Calculated properties

At the HSE level, rock-salt cadmium sulfide (space group Fm-3m, #225) shows a cell length a of 5.453 Å, a D<sub>calc</sub> of 5.918 g/cm^3, an average nearest-neighbor distance of 2.727 Å, a shortest S nearest-neighbour distance of 2.727 Å and a d<sub>max</sub> from S to its first coordination shell of 2.727 Å. Experiment gives it a = 5.464 Å (powder). Experiment gives CdS (P63mc) a density of 4.82 g/cm³ (300 K).
According to HSE, tetragonal Ge<sub>3</sub>Ru<sub>2</sub> (space group P-4c2, #116) (at 12 GPa) has a cell length a of 5.612 Å, a c lattice constant of 9.029 Å, a D<sub>calc</sub> of 9.811 g/cm^3, an average nearest-neighbor distance of 2.355 Å, a shortest Ge nearest-neighbour distance of 2.331 Å and a d<sub>max</sub> from Ge to its first coordination shell of 2.565 Å. As measured, Ge3Ru2 (P-4c2) at ambient pressure has a = 5.67, c = 9.184 Å (diffraction). As measured, Ge3Ru2 (orthorhombic Ge3Ru2 type, Pbcn) at ambient pressure has a density of 9.23 g/cm³ (X-ray density).
According to HSE, MgCd2S2Te (space group P3m1) (+3% biaxial strain in the (0001) plane) has a cell length a of 4.393 Å, a c lattice constant of 10.31 Å, a D<sub>calc</sub> of 4.246 g/cm^3, an average nearest-neighbor distance of 2.601 Å, a shortest Te nearest-neighbour distance of 2.776 Å and a d<sub>max</sub> from Te to its first coordination shell of 2.800 Å.
According to r²SCAN, tetragonal ordered Cs<sub>0.5</sub>Rb<sub>0.5</sub>In<sub>0.5</sub>Ga<sub>0.5</sub>O<sub>2</sub> (space group I-4, #82) (at 6 GPa) has a cell length a of 6.013 Å, a c lattice constant of 7.528 Å, a D<sub>calc</sub> of 5.697 g/cm^3, an average nearest-neighbor distance of 2.116 Å, a shortest Cs nearest-neighbour distance of 2.829 Å and a d<sub>max</sub> from Cs to its first coordination shell of 2.829 Å.